tetragonal Ce₄CuIn₃ (#123); PBEsol; calculated energy band gap: 0.00 eV
monoclinic BaIn₂O₄ (#11), biaxial ε∥ = +1.6%, (100) plane; vdW-DF; calculated energy band gap: 2.24 eV [expt.: unstrained BaIn2O4 (monoclinic, P21/c): band gap 2.8 eV (powder, diffuse reflectance)]
Ni4AgPdSn8 (C2/m), -3% biaxial strain in the (001) plane, other dimensions held; HISS; calculated energy band gap: 0.00 eV
ZrSn2Se6 (P-31m); LDA; calculated energy band gap: 0.00 eV
tetragonal Cd₂OSe (#122), under 8 GPa; r2SCAN; calculated energy band gap: 0.42 eV
hexagonal nickel disulphide (#186); HISS; calculated energy band gap: 0.00 eV [expt.: NiS2 (vaesite, Pa-3): band gap 0.27 eV (300 K, approximate value)]
rhombohedral Y₃InTe₆ (#160), in the Bi₃InTe₆ lattice; HSE06+D3(BJ); calculated energy band gap: 0.81 eV
tetragonal WFeCo₆ (#139), in the WFeIr₆ lattice; HSE06 (remark: doubtful: the cell isn't fully relaxed); calculated energy band gap: 0.00 eV
ICl3 (P-1), at 1.5 GPa; LDA; calculated energy band gap: 1.40 eV
SrAg2GeS4 (Pmn21); SCAN; calculated energy band gap: 1.69 eV [expt.: SrAg2GeS4 (tetragonal Ag2BaGeS4 type, I-42m): band gap 1.73 eV (powder, diffuse reflectance)]
TaTi3Si4C8 (R3m); TM; calculated energy band gap: 0.00 eV
trigonal Sn₅SiGe₆ (#156), biaxial ε∥ = -1%, (0001) plane; LDA; calculated energy band gap: 0.00 eV